crystal	space group	system	method	remark	result	experiment
Ge3Si5	Amm2	-	Tersoff (force field)	-	lowest optical phonon at the zone centre (negative if imaginary) 123.8 cm⁻¹	-
GeSiO4	C2221	applied [010]–[100] shear of +2.4%	DFT (PBE)	doubtful	hole mass (harmonic mean over directions) 2.683 m_e	-
hafnium orthosilicate (HfSiO4)	I-4m2	-0.75% (001) biaxial strain	HSE06@PBE	-	calculated band gap 5.81 eV	unstrained HfSiO4 (amorphous): band gap 6.0 eV
SiO2	P6222	-	r2SCAN meta-GGA	-	calculated smallest direct gap 6.265 eV	SiO2 (P42/mnm): optical gap 8.75 eV (single crystal, 290 K, optical absorption threshold)